| Compound | Space group | Case | Functional | Result | lab value |
|---|---|---|---|---|---|
| KAg2AsO4 | I-42m, no. 121 | - | r2SCAN+rVV10 | density 5.47 g/cm³; energy above competing phases -15 meV/atom; cohesive energy 3.89 eV/atom | - |
| cubic perovskite SrTaO3(310) surface | Pm-3m, no. 221 | - | DFT-r2SCAN | surface energy 1.16 J/m2 | - |
| YPd3S4 | Pm-3n, no. 223 | - | r2SCAN+rVV10 | volume 18.4 Å³/atom | - |
| Ca3Co(CN)3 | P63/m, no. 176 | - | DFT-r2SCAN | volume 15.2 Å³/atom | - |
| HfMoSb4 | Cm, no. 8 | - | DFT-HSE06 | density 9.30 g/cm³; energy above competing phases -5 meV/atom | - |
| MgCl6 | C2/m | - | a hybrid's calculation of manganese's light (HSE06 ΔSCF on r2SCAN+U's structure, scaled to measurement) | energy of Mn²⁺'s emission 1.957 eV | - |
| Fe53P | R32, no. 155 | - | DFT-r2SCAN | magnetic moment 2.69 μB/atom | - |
| Pb5Bi2Se8 | P-3m1 | neutral Se vacancy, Se-rich | r2SCAN+rVV10 | formation energy 2.10 eV | - |
| MgTiN2 | R-3m, no. 166 | - | DFT-HSE06 | calculated least direct gap 2.55 eV | - |
| Ba4Pt(100) surface | P2/m, no. 10 | - | r2SCAN+rVV10 | work function 2.48 eV | - |
| Cu3In2GaSe6 | C2 | V on Cu's site | r2SCAN, against HSE06's band edges | peak of the defect's emission 0.35 eV; defect's classical barrier to capture 0.14 eV | - |
| YSb3S6(10-1) surface | P21/m, no. 11 | - | r2SCAN+rVV10 | surface energy 0.28 J/m2 | - |
| SnBr4 | P21/c | - | r2SCAN+rVV10 | formation energy -0.74 eV/atom | formation enthalpy = -90.2 kcal/mol (298 K) |
| Ti5Si3 | P63/mcm | (10-11) surface | DFT-r2SCAN | work function 3.55 eV | Ti5Si3 (P63/mcm): work function = 3.71 eV |
| Li4Sr3Si2N6 | C2/m, no. 12 | - | r2SCAN+U, at the ground state's structure | estimated depth of Ce³⁺'s 5d level below the conduction band 0.97 eV | - |
| Cu20O8(NO4)(AsO4)7 | P1 | - | r2SCAN+U | shear modulus 42 GPa; Young's modulus 109 GPa | - |
| PbBi12O20 sillenite | - | - | DFT-r2SCAN | shear modulus 33 GPa; Young's modulus 84 GPa | - |
| spinel CdAl2O4 | Fd-3m, no. 227 | - | DFT-r2SCAN | formation energy -2.69 eV/atom | formation enthalpy = -1917 kJ/mol (298 K, Kubaschewski's thermochemical tables) |
| Y2InSe | P63/mmc, no. 194 | - | r2SCAN+rVV10 | volume 26.6 Å³/atom | - |
| β′-Mg9Si5 | - | Li(i) | the study of a defect (r2SCAN, against HSE06's band edges) | defect's formation energy in mid-gap, under the growth that favours it 0.96 eV; interstitial's formation energy in mid-gap, from its element 0.54 eV | - |
| Ti2Ta2In | I4/mmm, no. 139 | - | DFT-r2SCAN | density 10.45 g/cm³; energy above competing phases -5 meV/atom; cohesive energy 5.66 eV/atom; states at Fermi level 0.91 per eV per atom | - |
| Al2SiO4(OH)2 | Pna21, no. 33 | - | DFT-HSE06 | calculated band gap 7.62 eV | - |
| LiMgInSe3 | Cm | - | G0W0 with spin-orbit coupling | calculated band gap 3.20 eV | - |
| Ag2BeGeTe4 | I-4, no. 82 | - | r2SCAN+rVV10 | formation energy -0.16 eV/atom | - |